First-principles data

With DFT (PBE), we obtain for cesium strontium hydride (Cs3Sr2H7) in I4/mmm, #139 a mean atomic volume of 25 Å^3/atom.
Measurements on FePO4 (P3121) find a volume of 13.73 Å³/atom (diffraction). Calculations on FePO4 in C222 with DFT (r2SCAN) yield a mean atomic volume of 25 Å^3/atom.
Calculations on rubidium sodium chromium oxide (RbNaCrO4) in P-3, #147 with DFT (r2SCAN) yield a net magnetic moment μ of 0.0 μ_B/atom.
Calculations on cesium gold sulfide (CsAuS) in Cmcm, #63 with DFT (r2SCAN) yield a ρ_calc of 5.90 g cm⁻³, an E_compound − E_competing phases of -30 meV/atom and an atomisation energy per atom of 3.27 eV atom⁻¹.
Calculations on rubidium potassium tantalum selenide (Rb2KTaSe4) in Fddd, #70 with DFT (r2SCAN) yield a net magnetic moment μ of 0.0 μ_B/atom.
Calculations on BaCaAsH in P-6m2, #187 with DFT (PBE) yield a net magnetic moment μ of 0.0 μ_B/atom.
Calculations on Mg4Ti4B6O5 in R-3m, #166 with DFT (PBE) yield a shear elastic modulus of 166 GPa and a Young's modulus of 389 GPa.
Calculations on LuMgAg in P-62m with DFT (r2SCAN) yield a heat of formation of -0.2 eV atom⁻¹.
Calculations on V2O4F in Pmmn, #59 (double counting: fixed, kelvin: 600) with PBEsol+DMFT at 600 K with a fixed double counting, paramagnetic yield a band gap of the paramagnetic state from DMFT of 0.0 eV, a DMFT quasiparticle mass enhancement m*/mb of 1.7, an electronic specific heat coefficient γ per formula unit from dynamical mean-field theory of 11.6 mJ/(mol K²), a largest dynamically screened local magnetic moment along a single axis in the paramagnetic phase (DMFT) of 0.4 μB and a largest unscreened (instantaneous) local moment along one axis within DMFT of 1.55 μB.
Calculations on MoBr2Cl in Fddd, #70 with r²SCAN+U+rVV10 yield a net magnetic moment μ of 0.0 μ_B/atom.
As measured, KHCO3 (P21/c) has a formation enthalpy of -963.2 kJ/mol (298 K). With r²SCAN+rVV10, we obtain for KHCO3 in P21/c a heat of formation of -1.7 eV atom⁻¹.
With G0W0 from HSE06, we obtain for cesium lead fluoride (Cs5Pb3F15) in R3m, #160 (start: HSE06) a minimum direct energy gap Eg from HSE06-based G₀W₀ of 4.83 eV and a difference between the lowest direct and fundamental band gaps (E_dir − Eg) from G₀W₀ on top of HSE06 of 0.09 eV.
With DFT (r2SCAN), we obtain for EuPb3 in Pm-3m a ρ_calc of 10.71 g cm⁻³, an E_compound − E_competing phases of -96 meV/atom, an atomisation energy per atom of 3.15 eV atom⁻¹ and a DOS(EF) of 0.27 per eV per atom.
Calculations on cesium cadmium sulfide (Cs2Cd3S4) in Ibam, #72 with DFT (r2SCAN) yield a heat of formation of -1.1 eV atom⁻¹.
With DFT (r2SCAN), we obtain for tungsten cobalt boride (W3CoB) in Cmcm, #63 a heat of formation of 0.1 eV atom⁻¹.
With r²SCAN+rVV10, we obtain for calcium nickel aluminum oxide (CaNi2AlO6) in Ama2, #40 a ρ_calc of 4.16 g cm⁻³ and an atomisation energy per atom of 5.40 eV atom⁻¹.
Calculations on rubidium iron chloride (RbFe2Cl6) in P3m1, #156 with r²SCAN+U yield a largest site-resolved magnetic moment of 4.04 μB, a volume magnetization μ0M of 0.00 T and a ferromagnetic stabilization energy relative to the lowest competing magnetic order of -2 meV per magnetic atom.
Calculations on WSbO5F in Imma with DFT (r2SCAN) yield a mean atomic volume of 17 Å^3/atom.
With r²SCAN+rVV10, we obtain for KMnScSe3 in Cmcm a net magnetic moment μ of 0.0 μ_B/atom.
Calculations on Zr3N3SCl in R-3m, #166 with r²SCAN+rVV10 yield a heat of formation of -2.1 eV atom⁻¹.
Calculations on sodium lanthanum gold oxide (NaLa2AuO4) in C222, #21 with DFT (r2SCAN) yield a mean atomic volume of 17 Å^3/atom.
Calculations on silver manganese oxide (Ag3Mn2O5) in P-1, #2 with r²SCAN+U yield a net magnetic moment μ of 0.7 μ_B/atom.
With hybrid DFT (HSE06), we obtain for MgHgTe2 in Pmc21 a calculated direct band gap of 1.50 eV.
Calculations on RaSrI3 in Cmc21 with hybrid DFT (HSE06) yield a calculated bandgap of 0.8 eV.
Calculations on RaBaMn4P4 in P4/mmm with DFT (r2SCAN) yield a largest site-resolved magnetic moment of 3.73 μB, a volume magnetization μ0M of 0.00 T and a ferromagnetic stabilization energy relative to the lowest competing magnetic order of -508 meV per magnetic atom.
With DFT (PBE), we obtain for Mg3In in R-3m a shear elastic modulus of 16 GPa and a Young's modulus of 42 GPa.
With r²SCAN+rVV10, we obtain for Ba2ZnPb in Fm-3m a mean atomic volume of 36 Å^3/atom.
With DFT (r2SCAN), we obtain for FeSiO3(OH) in Pm a calculated direct band gap of 1.76 eV.
Calculations on wurtzite BeO with diffusion Monte Carlo on cohesion (with LDA's fixed nodes, against r²SCAN) yield a ΔE_coh (DMC − DFT) of -0.22 eV atom⁻¹.
With DFT (r2SCAN), we obtain for Rb2TiBr4F2 in I4/mmm, #139 an electronic part of the relative permittivity at the r²SCAN level of 3.13.
As measured, Pd2Ga (Pnma) has a volume of 14.43 Å³/atom (295 K, diffraction) and a formation enthalpy of -193.2 kJ/mol (powder, direct synthesis calorimetry). With RPBE, we obtain for Pd2Ga in I4/mmm (compare: structure) a RPBE equilibrium volume of 15.42 Å^3/atom and a formation energy computed using the RPBE functional of -0.544 eV atom⁻¹.
Calculations on lithium nickel iron fluoride (LiNiFeF6) in C2/m, #12 with DFT (PBE) yield a ρ_calc of 3.81 g cm⁻³, an E_compound − E_competing phases of 24 meV/atom and an atomisation energy per atom of 4.21 eV atom⁻¹.